Computed values

sinoite (Si2N2O) ((100) in-plane biaxial strain of -1.6%) was studied in r2SCAN, where its unit-cell parameter a equals 8.938 Å, its cell parameter along the b axis equals 5.413 Å, its lattice constant c equals 4.778 Å, its theoretical density equals 2.878 g/cm^3, its average distance from each atom to its closest neighbor equals 1.659 Å and its shortest Si nearest-neighbour distance equals 1.626 Å. As measured, Si2N2O (Cmc21) has a = 8.871, b = 5.491, c = 4.85 Å (diffraction, on the paper's own axes). As measured, unstrained Si2N2O (orthorhombic, Cmc21) has a density of 2.81 g/cm³ (theoretical density).
Within r2SCAN, monoclinic Y6SbAs3Se2 (C2) is found to have a unit-cell parameter a of 7.188 Å, a cell parameter along the b axis of 12.47 Å, a lattice constant c of 7.180 Å, a theoretical density of 5.678 g/cm^3, an average distance from each atom to its closest neighbor of 2.888 Å and an angle between the a and c axes of the conventional cell of 109.4 deg.
rhombohedral CsClF2 (R-3m) was studied in r2SCAN, where its unit-cell parameter a equals 5.018 Å, its lattice constant c equals 16.27 Å, its theoretical density equals 2.896 g/cm^3 and its average distance from each atom to its closest neighbor equals 2.155 Å.
tetragonal ZrIr2Zn (P4/mmm) ((110) in-plane biaxial strain of -0.75%) was studied in r2SCAN, where its unit-cell parameter a equals 4.168 Å, its lattice constant c equals 3.538 Å, its theoretical density equals 14.62 g/cm^3, its average distance from each atom to its closest neighbor equals 2.734 Å, its shortest Zr nearest-neighbour distance equals 2.734 Å and its distance from zirconium to the furthest atom in its first coordination sphere equals 2.967 Å.
Ba3SrHf4O12 (Amm2) (+2.4% biaxial strain in the (001) plane) was studied in PBEsol, where its unit-cell parameter a equals 8.448 Å, its cell parameter along the b axis equals 8.451 Å, its lattice constant c equals 8.198 Å, its theoretical density equals 7.976 g/cm^3, its average distance from each atom to its closest neighbor equals 2.232 Å and its shortest O nearest-neighbour distance equals 2.053 Å.
CuZr2 (C2/m) was studied in r2SCAN, where its unit-cell parameter a equals 10.63 Å, its cell parameter along the b axis equals 3.264 Å, its lattice constant c equals 8.143 Å, its theoretical density equals 6.989 g/cm^3, its average distance from each atom to its closest neighbor equals 2.651 Å and its angle between the a and c axes of the conventional cell equals 124.1 deg.
tetragonal CsMg4As3 (P4/mmm) was studied in r2SCAN, where its unit-cell parameter a equals 4.474 Å, its lattice constant c equals 10.82 Å, its theoretical density equals 3.487 g/cm^3 and its average distance from each atom to its closest neighbor equals 2.799 Å.
Within r2SCAN, cubic ScCuZnAl (F-43m) is found to have a unit-cell parameter a of 6.248 Å, a theoretical density of 5.470 g/cm^3 and an average distance from each atom to its closest neighbor of 2.705 Å.
monoclinic Pd3Ag2Sn (P2/m) was studied in r2SCAN, where its unit-cell parameter a equals 4.285 Å, its cell parameter along the b axis equals 3.712 Å, its lattice constant c equals 6.592 Å, its theoretical density equals 10.95 g/cm^3, its average distance from each atom to its closest neighbor equals 2.761 Å and its Ag–neighbour distance averaged over the 12 closest atoms equals 2.873 Å.
Within PBEsol, V3Mo (C2/m) is found to have a unit-cell parameter a of 5.195 Å, a cell parameter along the b axis of 8.483 Å, a lattice constant c of 3.005 Å, a theoretical density of 7.646 g/cm^3, an average distance from each atom to its closest neighbor of 2.576 Å and a V–neighbour distance averaged over the 8 closest atoms of 2.604 Å.
Within r2SCAN, rock-salt AgBr (Fm-3m) is found to have a unit-cell parameter a of 5.783 Å, a theoretical density of 6.448 g/cm^3, an average distance from each atom to its closest neighbor of 2.892 Å and an Ag–neighbour distance averaged over the 6 closest atoms of 2.892 Å. Experiment gives it a = 5.77 Å (fcc) and a density of 6.4772 g/cm³ (bromargyrite, X-ray density).
Within r2SCAN, trigonal LiTlZrF6 (P312) ((0001) in-plane biaxial strain of +1.5%) is found to have a unit-cell parameter a of 5.496 Å, a lattice constant c of 5.948 Å, a theoretical density of 4.446 g/cm^3, an average distance from each atom to its closest neighbor of 2.113 Å, a shortest F nearest-neighbour distance of 2.019 Å and a distance from fluorine to the furthest atom in its first coordination sphere of 2.066 Å.
Within PBEsol, Li3P (Pm-3n) is found to have a unit-cell parameter a of 4.718 Å, a theoretical density of 1.638 g/cm^3 and an average distance from each atom to its closest neighbor of 2.429 Å. Experiment gives Li3P (Na3As type, P63/mmc) a density of 1.43 g/cm³ (298 K).
Within r2SCAN, trigonal ZnS (P3m1) is found to have a unit-cell parameter a of 3.810 Å, a lattice constant c of 31.13 Å, a theoretical density of 4.134 g/cm^3, an average distance from each atom to its closest neighbor of 2.333 Å, a shortest S nearest-neighbour distance of 2.333 Å and a distance from sulfur to the furthest atom in its first coordination sphere of 2.337 Å. In experiments on ZnS (phase not stated), the density is 4.06 g/cm³ (single crystal, synthetic).
Within HSE06+D3, In2TeSe (Cm) is found to have a unit-cell parameter a of 11.64 Å, a cell parameter along the b axis of 4.222 Å, a lattice constant c of 5.398 Å, a theoretical density of 5.757 g/cm^3, an average distance from each atom to its closest neighbor of 2.724 Å and an angle between the a and c axes of the conventional cell of 108.4 deg.
Within rVV10, triclinic Sb2AsP9 (P1) is found to have a unit-cell parameter a of 5.753 Å, a cell parameter along the b axis of 6.800 Å, a lattice constant c of 7.244 Å, a theoretical density of 3.685 g/cm^3 and an average distance from each atom to its closest neighbor of 2.352 Å.
Within HSE06, tetragonal CdZn3Se4 (P-4m2) ((110) in-plane biaxial strain of +0.75%) is found to have a unit-cell parameter a of 4.092 Å, a lattice constant c of 11.78 Å, a theoretical density of 5.255 g/cm^3, an average distance from each atom to its closest neighbor of 2.502 Å, a shortest Se nearest-neighbour distance of 2.480 Å and a distance from selenium to the furthest atom in its first coordination sphere of 2.641 Å.
tetragonal LaOI (P4/nmm) was studied in r²SCAN+D3(BJ), where its unit-cell parameter a equals 4.149 Å, its theoretical density equals 5.932 g/cm^3 and its average distance from each atom to its closest neighbor equals 2.753 Å. In the lab, it shows a = 4.144, c = 9.126 Å.
Within r2SCAN, orthorhombic Na2AgF3 (Immm) is found to have a unit-cell parameter a of 3.273 Å, a cell parameter along the b axis of 4.725 Å, a lattice constant c of 10.22 Å, a theoretical density of 4.431 g/cm^3 and an average distance from each atom to its closest neighbor of 2.290 Å.
trigonal Ta2W2MoN5 (P3m1) (+1.6% [0001] uniaxial strain) was studied in PBEsol, where its unit-cell parameter a equals 2.870 Å, its lattice constant c equals 14.49 Å, its theoretical density equals 14.39 g/cm^3, its average distance from each atom to its closest neighbor equals 2.184 Å, its shortest N nearest-neighbour distance equals 2.155 Å and its distance from nitrogen to the furthest atom in its first coordination sphere equals 2.235 Å.
Within r2SCAN, In2AlGaSe6 (P1) is found to have a unit-cell parameter a of 6.814 Å, a cell parameter along the b axis of 6.898 Å, a lattice constant c of 7.026 Å, a theoretical density of 4.790 g/cm^3, an average distance from each atom to its closest neighbor of 2.414 Å and a shortest Al nearest-neighbour distance of 2.321 Å.
Within r2SCAN, BaMgAsBr (P4/nmm) (-1% biaxial strain in the (110) plane) is found to have a unit-cell parameter a of 4.758 Å, a lattice constant c of 10.28 Å, a theoretical density of 4.518 g/cm^3, an average distance from each atom to its closest neighbor of 2.955 Å, a shortest Br nearest-neighbour distance of 3.178 Å and a distance from bromine to the furthest atom in its first coordination sphere of 3.390 Å.
Within r2SCAN, trigonal InGa3Al2P6 (P3m1) is found to have a unit-cell parameter a of 3.900 Å, a lattice constant c of 19.34 Å, a theoretical density of 3.675 g/cm^3 and an average distance from each atom to its closest neighbor of 2.381 Å.
Within HSE06, Rb2In2As2O (C2/m) is found to have a unit-cell parameter a of 13.04 Å, a cell parameter along the b axis of 4.302 Å, a lattice constant c of 8.157 Å, a theoretical density of 4.791 g/cm^3, an average distance from each atom to its closest neighbor of 2.545 Å and an angle between the a and c axes of the conventional cell of 120.9 deg.
Within HSE06, tetragonal LiSr2AgO4 (P4/mmm) is found to have a unit-cell parameter a of 5.700 Å, a lattice constant c of 3.400 Å, a theoretical density of 5.321 g/cm^3, an average distance from each atom to its closest neighbor of 2.158 Å, a shortest Li nearest-neighbour distance of 2.040 Å and a distance from lithium to the furthest atom in its first coordination sphere of 2.040 Å.
Within r2SCAN, tetragonal MgZn2O3 (I-4m2) ((001) in-plane biaxial strain of +1%) is found to have a unit-cell parameter a of 3.269 Å, a lattice constant c of 13.34 Å, a theoretical density of 4.730 g/cm^3, an average distance from each atom to its closest neighbor of 1.973 Å, a shortest O nearest-neighbour distance of 1.965 Å and a distance from oxygen to the furthest atom in its first coordination sphere of 1.984 Å.
Within r2SCAN, tetragonal GaAl4N5 (I-4) (at 2.5 gigapascals) is found to have a unit-cell parameter a of 6.920 Å, a lattice constant c of 4.378 Å, a theoretical density of 3.924 g/cm^3, an average distance from each atom to its closest neighbor of 1.888 Å, a shortest N nearest-neighbour distance of 1.880 Å and a distance from nitrogen to the furthest atom in its first coordination sphere of 1.949 Å.
Within r2SCAN, NaCl-type MgTe is found to have a unit-cell parameter a of 5.944 Å, a theoretical density of 4.804 g/cm^3, an average distance from each atom to its closest neighbor of 2.972 Å and a Mg–neighbour distance averaged over the 6 closest atoms of 2.972 Å. Experimentally, MgTe (wurtzite, P63mc) has a density of 3.85 g/cm³.
tetragonal MgHg2Zn2Se5 (I-4m2) was studied in HSE06, where its unit-cell parameter a equals 4.192 Å, its lattice constant c equals 29.81 Å, its theoretical density equals 6.030 g/cm^3 and its average distance from each atom to its closest neighbor equals 2.547 Å.
Within r2SCAN, tetragonal Sr2NiZnN (P4/mmm) is found to have a unit-cell parameter a of 5.420 Å, a lattice constant c of 3.578 Å, a theoretical density of 4.949 g/cm^3, an average distance from each atom to its closest neighbor of 2.449 Å and a Ni–neighbour distance averaged over the 2 closest atoms of 1.789 Å.
Within HSE06, tetragonal Rb2SrSnTe4 (I-42m) is found to have a unit-cell parameter a of 8.923 Å, a lattice constant c of 8.076 Å, a theoretical density of 4.585 g/cm^3 and an average distance from each atom to its closest neighbor of 3.063 Å.
rhombohedral MgZnSeTe (R3m) ((0001) in-plane biaxial strain of -1.6%) was studied in r2SCAN, where its unit-cell parameter a equals 4.207 Å, its lattice constant c equals 21.13 Å, its theoretical density equals 4.558 g/cm^3, its average distance from each atom to its closest neighbor equals 2.524 Å, its shortest Mg nearest-neighbour distance equals 2.561 Å and its distance from magnesium to the furthest atom in its first coordination sphere equals 2.807 Å.